At the PBE+D3(BJ) level, WSnS4 (Pmma) (-0.5% uniaxial strain along [010]) (remark: doubtful) shows a N(E) within ~0.4 eV of E<sub>F</sub> of 0.323 states/eV per atom.
At the PET-MAD-S 1.6 (machine-learned potential) level, Y<sub>2</sub>Sc<sub>4</sub>InN<sub>7</sub> (R3m, rhombohedral) (+3% biaxial strain parallel to (11-20)) shows an E(ε) − E(0) of 26.73 meV atom⁻¹ and an avg. in-plane stress (+ = tension) of 10.96 GPa.
At the revTPSS level, In<sub>2</sub>SbBi (P4mm, tetragonal) (+2.4% biaxial strain parallel to (110)) (remark: doubtful) shows a N(E) within ~0.2 eV of E<sub>F</sub> of 0.310 states/eV per atom.
According to DFT (PBEsol), InGaO<sub>3</sub> (R3c, rhombohedral) (+1% biaxial strain parallel to (10-10)) has an E(ε) − E(0) of 1.649 meV atom⁻¹ and an avg. in-plane stress (+ = tension) of 2.648 GPa.
According to MS2, zinc-blende InP (F-43m) has a theoretical E<sub>gap</sub> of 1.0 eV. Experimentally, it has a band gap of 1.42 eV (zincblende).
According to PBE+D3(BJ), WMoSe<sub>4</sub> (P-6m2, hexagonal) (+1.2% biaxial strain parallel to (0001)) has an E(ε) − E(0) of 3.776 meV atom⁻¹ and an avg. in-plane stress (+ = tension) of 2.603 GPa.
According to PBEsol+D3, AlN (aluminum nitride) (Fm-3m, cubic) has an atomic volume of 8 Å³ per atom. Experimentally, AlN (P63mc) has a volume of 10.43 Å³/atom (diffraction).
At the SevenNet-0 (machine-learned potential) level, EuFe<sub>2</sub>PAs (I4mm, tetragonal) (-1.6% [100] uniaxial strain) shows an E(ε) − E(0) of 1.286 meV atom⁻¹ and a σ (uniaxial, tension positive) of -1.556 GPa.
At the DFT (PBEsol) level, NaLaNi4Si2 (P-6m2) shows a lattice constant a of 3.971 Å, a c of 9.943 Å, a density ρ of 5.538 g/cm3 and a ⟨d<sub>NN</sub>⟩ of 2.454 Å.
At the r2SCAN meta-GGA level, marcasite-type ruthenium diantimonide (Pnnm, orthorhombic) shows a theoretical minimum direct energy gap of 0.610 eV. When it is measured, the smallest direct gap is 0.79 eV (orthorhombic marcasite-type, single crystal, along c, infrared reflectivity).
At the HSE03 level, ZrSi<sub>3</sub>C<sub>4</sub> (P3m1, trigonal) shows a theoretical E<sub>gap</sub> of 1.4 eV.
At the PBE0@PBE level, SnSiS<sub>4</sub> (I-4, tetragonal) (keeping the SnGeS<sub>4</sub> lattice) shows a theoretical minimum direct energy gap of 4.056 eV.
At the DFT (PBEsol) level, Ga<sub>3</sub>P<sub>2</sub>As (P3m1, trigonal) (remark: doubtful) shows a static dielectric constant κ of 14.
According to DFT (PBE), Cu<sub>2</sub>HfVO<sub>4</sub> (P4/mmm, tetragonal) has a N(E) within ~0.2 eV of E<sub>F</sub> of 0.334 states/eV per atom, a spin polarisation near the Fermi level of 29.06 % and a largest local spin magnetic moment μ<sub>spin</sub> of 1.834 Bohr magnetons.
At the PBE+rVV10L level, AuCd₂CuPb₂ (F222, orthorhombic) shows a theoretical E<sub>gap</sub> of 0.0 eV.
According to DFT (PBEsol), Cd<sub>3</sub>SnS<sub>2</sub>Te<sub>2</sub> (P4/mmm, tetragonal) (0.5 GPa) has a theoretical E<sub>gap</sub> of 0.0 eV.
At the MACE-MPA-0 (machine-learned potential) level, MgGeSn<sub>2</sub>O<sub>6</sub> (R3, rhombohedral) shows a Voigt–Reuss–Hill shear modulus of 41.82 GPa, an E<sub>VRH</sub> of 113.0 GPa, a second-order elastic constant C<sub>11</sub> of 209.2 GPa, a second-order elastic constant C<sub>12</sub> of 133.6 GPa, a second-order elastic constant C<sub>13</sub> of 82.59 GPa and a second-order elastic constant C<sub>33</sub> of 154.0 GPa.
At the DFT-LDA level, Mn<sub>2</sub>ZrSnO<sub>6</sub> (R3, rhombohedral) shows an atomic volume of 11 Å³ per atom.
At the r2SCAN meta-GGA level, Ta<sub>2</sub>NbC<sub>3</sub> (Immm, orthorhombic) shows a N(E) within ~0.2 eV of E<sub>F</sub> of 0.305 states/eV per atom.
At the PBE+D3 level, Zn<sub>2</sub>STe (P3m1, trigonal) (remark: doubtful: it includes the strain energy of another functional's geometry) shows a heat of formation of -0.6 eV/atom.
According to WC, RuNi<sub>2</sub>Si (Fm-3m, cubic) (keeping the RuNi<sub>2</sub>Ge lattice) has a N(E) within ~0.2 eV of E<sub>F</sub> of 1.306 states/eV per atom, an average band velocity magnitude at E<sub>F</sub> of 1.654 10⁵ m/s and a largest local spin magnetic moment μ<sub>spin</sub> of 0.000 Bohr magnetons.
According to DFT (PBEsol), a two-dimensional crystal of CaH<sub>2</sub>O<sub>2</sub> (in-plane ε<sub>xx</sub> = ε<sub>yy</sub> = -1.5%) (remark: without LO-TO splitting) has a highest-frequency Γ mode without LO–TO splitting of 3792 1/cm.
According to r2SCAN meta-GGA, Ruddlesden–Popper Ba<sub>3</sub>Zr<sub>2</sub>O<sub>7</sub> has a B<sub>0</sub> of 130 GPa.
According to HSE06@PBE, Mg<sub>2</sub>ZnO<sub>3</sub> (P-3m1, trigonal) (+1.6% [1-100] uniaxial strain) has a theoretical minimum direct energy gap of 5.021 eV.